crystal  space group  system  theory  remark  result  measured
tetragonal Al3N8Sc5  P-4  V_Sc (q = 0) (site 2 of 4), 32 atoms per supercell  r2SCAN  doubtful: the cell, or its vacuum, may be too small for this result  average displacement of first-nearest-neighbor atoms away from the defect site 0.552 angstrom; maximum displacement of a host atom from its unrelaxed position 0.560 angstrom  -
SnPO3F  P21/c  sheet, 1 layer  r²SCAN+rVV10  -  ⟨dNN⟩ 1.627 angstrom; thickness excluding van der Waals radii 4.706 angstrom; a-axis lattice constant 4.587 angstrom; b-axis length 6.024 angstrom  -
tetragonal Ag4MgPd5(110) slab  P4/mmm  film 6.7 angstroms in thickness  HSE06  doubtful: the cells may differ in a second way, such as a distortion that only some of them made, so their differences needn't come from the stated change  WF 4.65 eV  -
monoclinic F4H4O2RbV  C2/c  -  r²SCAN+D3(BJ)  -  highest spin magnetic moment among all atomic sites 1.626 μB  -
tetragonal Cd3S4Se2Zn3  P-4m2  V_Zn (q = 0) (next to 2 S and 2 Se), 24-atom simulation cell, with respect to the elemental phases  PBEsol  doubtful  E_f 3.70 eV  -
Ga3InSe4  -  V_In (q = 0) in a sheet, 32 atoms per supercell  LDA  doubtful  WF 5.84 eV  -
trigonal Al2AsP  P3m1  As_i (q = 0), 64 atoms per supercell  LDA  doubtful  cell spin magnetic moment 0.000 μB; highest spin magnetic moment among all atomic sites 0.000 μB  -
rhombohedral Ag2AuIn6Ni3Pd3  R3  -  PET-OMat-S (machine-learned potential)  -  Hill shear modulus 28.28 GPa; polycrystalline Young's modulus (Hill) 77.30 GPa; Γ-point frequency of the computational cell's topmost phonon branch 224.7 1/cm; alloy formation enthalpy from the P3m1 parent compounds PdNiAuIn2 and PdNiAgIn2 1.019 meV per atom; νH 0.366; polycrystalline P-wave velocity 3.767 km s⁻¹  -
MgZrCo2  Fm-3m  -  HSE06  -  calculated band gap 0.00 eV  -
monoclinic AuPd2Pt  C2/m  Li_Au, 1 of 9 replaced  r2SCAN  -  a-axis lattice constant 4.822 angstrom; b-axis length 2.784 angstrom; lattice parameter c 9.355 angstrom; average of the 12 shortest interatomic distances from the doping site 2.774 angstrom; volumetric strain based on volume per atom -0.906 %  -
trigonal Br6CdCsY  P312  -  PET-OMAD-S (machine-learned potential)  -  elastic tensor component C44 4.79 GPa; νH 0.347; polycrystalline P-wave velocity 2.278 km s⁻¹; polycrystalline shear wave velocity 1.103 km s⁻¹; Debye temperature ΘD from the average sound velocity 108.5 K  -
rhombohedral Al4C6Nb3  R-3m  Al_Nb (q = 0) (site 1 of 2), 52-atom simulation cell, with respect to the elemental phases  LDA  doubtful: it includes the strain energy of another functional's geometry  E_f 2.38 eV  -
orthorhombic O4Pb3  Pbam  Mn_Pb (site 2 of 2), 1 of 12 replaced  PBEsol  doubtful: the moment doesn't fit the electron count, so bands are partly filled on this k-mesh  cell spin magnetic moment 3.333 μB; highest spin magnetic moment among all atomic sites 2.910 μB  -
hexagonal Ge3Y5  P6_3/mcm  Bi_Y (8-fold site), 1 of 20 replaced  r2SCAN  -  average DOS within approximately ±0.4 eV of the Fermi level 0.553 states/eV per atom  -
rock-salt CTa  -  In_Ta, 1 of 27 replaced  PBEsol  -  average DOS within approximately ±0.4 eV of the Fermi level 0.286 states/eV per atom  -
trigonal AlC2Ta  P3m1  Ge_Al, 1 of 9 replaced  r2SCAN  -  ΔE_sub 2.21 eV  -
LaFe  R-3m  (11-20) surface, 5.9 Å film  HSE06  doubtful: it includes the strain energy of another functional's geometry  surface energy 0.86 J/m^2  -
wurtz-stannite CdGeLi2O4  -  Hg_Cd, 1 of 4 replaced  HSE06  -  calculated widest band gap in the vicinity of the Fermi level 3.554 eV; calculated energy gap between occupied and unoccupied states 3.554 eV  -
trigonal Hf2N3V  P-3m1  -  HSE06  doubtful: it includes the strain energy of another functional's geometry  formation energy from the elements -1.48 eV per atom  -
Ti4Ta4W3  C2/m  (110) surface, 4.5 Å film  r2SCAN  -  WF 4.34 eV  -
tetragonal Pt2Sn(100) slab  I4/mmm  film 9.8 angstroms in thickness  PBEsol  -  WF 4.88 eV  -
2H-Se2W  -  -  HSE06  -  calculated widest band gap in the vicinity of the Fermi level 1.514 eV; calculated energy gap between occupied and unoccupied states 1.514 eV  band gap 1.3 eV (2H, time-resolved ARPES)
tetragonal MgSc2Zn  P4/mmm  V_Mg (q = 0), 32 atoms per supercell  GAM  -  average DOS within approximately ±0.4 eV of the Fermi level 0.986 states/eV per atom  -
tetragonal In8Sr(100) slab  I4/mmm  film 14.7 angstroms in thickness  HSE06  -  calculated band gap 0.00 eV  -
monoclinic AuLaOS  P2_1  N_O (site 2 of 2), 1 of 8 replaced  r2SCAN  -  ΔE_sub 5.31 eV  -
orthorhombic Al2CoO8Te(100) slab  Cmmm  film 9.2 angstroms in thickness  HSE06  doubtful  conduction band minimum below the vacuum level 6.58 eV  -
IrLa3  -  (100)-oriented film, film thickness ~11 Å  PBEsol  -  WF 3.02 eV  -
Ba5ZnIn2  Pbam  (010) surface, 14.1 Å film  HSE06  -  average DOS within approximately ±0.2 eV of the Fermi level 0.615 states/eV per atom  -
rhombohedral As2Ga3InN2  R3m  -  r2SCAN  -  frequency of the lowest Γ-point optical mode (negative values denote imaginary frequencies) 37.62 1/cm  -
beta-N3Na  -  O_N (4-fold site), 1 of 39 replaced  SevenNet-0 (machine-learned potential)  doubtful: the cell's symmetry or starting geometry may have kept it from a lower structure  ΔE_sub -1.07 eV  -
rhombohedral Ag2LaZn(11-20) slab  R-3m  film 11.4 angstroms in thickness  HSEsol+SOC  -  calculated band gap 0.00 eV  -
Nb2AlC MAX phase  P63/mmc  Ag substituting for Al, 25% Ag  HSE06  -  average DOS within approximately ±0.4 eV of the Fermi level 0.333 states/eV per atom  -